Task: estimate the HSE06 result for monoclinic Cu2GeS3 (ε_biax = +1.5% in the (001) plane).
Answer: calculated band gap 1.31 eV
When unstrained Cu2GeS3 (Cc) is measured, the band gap is 1.59 eV (exciton photoluminescence).

Q: What does PBEsol give for AuCu6Si (P-6m2, no. 187)?
A: The bulk modulus is 169 GPa.

Task: estimate the HSE06 result for InGaAl2Sb2As2 (Cm, no. 8).
Answer: mean distance from Sb to its 4 nearest neighbours 2.673 Å and mean distance from As to its 4 nearest neighbours 2.550 Å

Q: What does r²SCAN give for GaAlSe3 (Cc, no. 9)?
A: The formation energy is -0.85 eV per atom.

Q: What does PBEsol give for LaTeO (I4/mmm) (remark: doubtful: the gap is so narrow that the bands may be inverted)?
A: The electron effective mass is 0.31 electron masses.

Q: What does PBEsol give for TaRu7 (P-6m2, no. 187)?
A: The phonon-limited resistivity at 300 K is 14.3 μΩ cm.

Q: What does PBEsol give for BaGa (Cmcm, no. 63)?
A: The volume is 32.9 Å³ per atom.

Q: What does SevenNet-l3i5 (machine-learned potential) give for KIrSe2 (R3m, no. 160)?
A: The formation energy is -0.59 eV per atom.

Task: estimate the PBEsol result for CdMg6S7 (R3m, no. 160).
Answer: lowest optical phonon at the zone centre (negative if imaginary) 30.32 cm⁻¹

Q: What does r2SCAN+D3(BJ) give for NaZnCl3 (Cmc21, no. 36) (remark: without LO-TO splitting)?
A: The highest zone-center phonon is 332 cm⁻¹.

Task: estimate the r²SCAN result for Mg2ZnCdPt2O8 (Imm2, no. 44) (ε_[010] = +1%, uniaxial).
Answer: volume 11.6 Å³ per atom

Q: What does HSE06 give for Li2Tl2STe3 (C2, no. 5) (ε_biax = +1% in the (001) plane)?
A: The calculated band gap is 1.33 eV.

Q: What does MACE-MPA-0 (machine-learned potential) give for InGa2P2Sb (Cm)?
A: The lowest optical phonon at the zone centre (negative if imaginary) is 40.52 cm⁻¹.

Q: What does TPSS give for V2NAs (P63/mmc, no. 194)?
A: The calculated band gap is 0.00 eV.

Task: estimate the r²SCAN result for γ-WO3 (ε_[010] = +3%, uniaxial) (remark: doubtful: the cells may differ in a second way, such as a distortion that only some of them made, so their differences needn't come from the stated change; without LO-TO splitting).
Answer: highest zone-center phonon 1076 cm⁻¹

Task: estimate the PBEsol result for BaSrPd2As2 (P-3m1).
Answer: bulk modulus 70 GPa

Task: estimate the PET-MAD-S 1.6+D3(BJ) (machine-learned potential) result for MgZnO2 (R3m) (at 2.5 GPa).
Answer: mean lattice thermal conductivity at 300 K 47.60 W/(m K), lattice thermal conductivity across the c axis at 300 K 53.84 W/(m K), lattice thermal conductivity along the c axis at 300 K 35.12 W/(m K) and mean lattice thermal conductivity at 300 K with a single isotope of each element 52.29 W/(m K)

Task: estimate the rVV10 result for PbZnSSe (P63mc, no. 186) (at p = 2 GPa).
Answer: lowest optical phonon at the zone centre (negative if imaginary) 19.20 cm⁻¹

Q: What does r²SCAN give for YTi2Rh3 (P4/mmm) (on the lattice of YHf2Rh3) (remark: without LO-TO splitting)?
A: The highest zone-center phonon is 253 cm⁻¹.

Task: estimate the r2SCAN+rVV10 result for In3Ga3P4Sb2 (P3m1) (+1.5% shear strain between [11-20] and [1-100]).
Answer: energy relative to the unstrained cell 0.679 meV/atom and shear stress 0.568 GPa

Q: What does BEEF-vdW give for BaSnV2O8 (P-3m1, no. 164)?
A: The calculated smallest direct gap is 3.145 eV.

Task: estimate the PET-OMat-S (machine-learned potential) result for TaIrPtNi (I-4m2, no. 119).
Answer: formation energy -0.58 eV per atom

Task: estimate the r²SCAN result for PtTe2 (P-3m1, no. 164) (ε_[11-20] = -1%, uniaxial).
Answer: volume 26.1 Å³ per atom
As measured, unstrained PtTe2 (P-3m1) has a volume of 24.43 Å³/atom (diffraction).

Q: What does r2SCAN+SOC give for SrMg2PtGe (I4mm, no. 107)?
A: The density of states within about 0.2 eV of the Fermi level is 0.394 states/eV per atom.